1. orthorhombic zinc metastannate [Pnma, #62]: MACE-MPA-0 (machine-learned potential) volume 11.5 Å³/atom
2. tetragonal zirconium dioxide [P4_2/nmc, #137]: DFT-PBE density 5.905 g/cm³, mean distance to the nearest neighbour 2.080 Å, lattice constant a 3.623 Å, lattice constant c 5.280 Å, shortest distance from Zr to another atom 2.080 Å; vs measured: density 6.1 g/cm³ (tetragonal), a = 3.592, c = 5.179 Å (diffraction)
3. antifluorite sodium telluride, +1.6% uniaxial strain along [111]: SCAN computed band gap 2.60 eV
4. monoclinic YScAl2N4 [C2/m, #12]: DFT-PBEsol (remark: doubtful) mean electron effective mass 0.33 m_e
5. trigonal TaSi5C6 [P3m1, #156]: PET-OMat-S (machine-learned potential) volume 11.1 Å³/atom
6. tetragonal Cs4TiSnCl12 [P4/mmm, #123], at 2 GPa: DFT-PBEsol volume 26.7 Å³/atom
7. orthorhombic MgCd3S4 [Amm2, #38], -1.5% uniaxial strain along [001]: DFT-PBE computed smallest direct gap 1.457 eV
8. orthorhombic tin monoxide [Pmn2_1, #31]: DFT-r2SCAN (remark: doubtful: it includes the strain energy of another functional's geometry) formation energy -1.29 eV/atom; vs measured: SnO (P4/nmm): formation enthalpy -286.8 kJ/mol
9. B2 TiZn [Pm-3m, #221]: CHGNet 0.3.0 (machine-learned potential) volume 15.6 Å³/atom
10. EuCo3Si2 [Imma]: PBE+U largest spin moment on one atom 6.660 μB
11. TaW3Si8 [Pmmm]: DFT (LDA) (remark: doubtful: it includes the strain energy of another functional's geometry) formation energy -0.43 eV/atom
12. orthorhombic TiPdSi2 [Pmc2_1, #26], +2% biaxial strain in the (010) plane: DFT-PBEsol density of states within about 0.4 eV of the Fermi level 0.566 states/eV per atom
13. double perovskite La2CrFeO6 [R-3, #148], -3% uniaxial strain along [0001]: DFT-PBE (remark: not the ground state) volume 12.0 Å³/atom
14. Mo [Im-3m]: DFT-PBE elastic constant C44 99.91 GPa; vs measured: C44 109.2 GPa (bcc, 298 K)
15. tetragonal CrFeCuGa [P4mm, #99], at 4 GPa: DFT-PBE net magnetic moment 0.00 μB/atom
16. rhombohedral ScIn2GaO6 [R3, #146], -0.8% uniaxial strain along [11-20]: DFT (LDA) lattice constant a 5.291 Å, lattice constant c 14.12 Å, density 6.443 g/cm³, mean distance to the nearest neighbour 2.010 Å, shortest distance from In to its first shell of neighbours 2.087 Å, longest distance from In to its first shell of neighbours 2.266 Å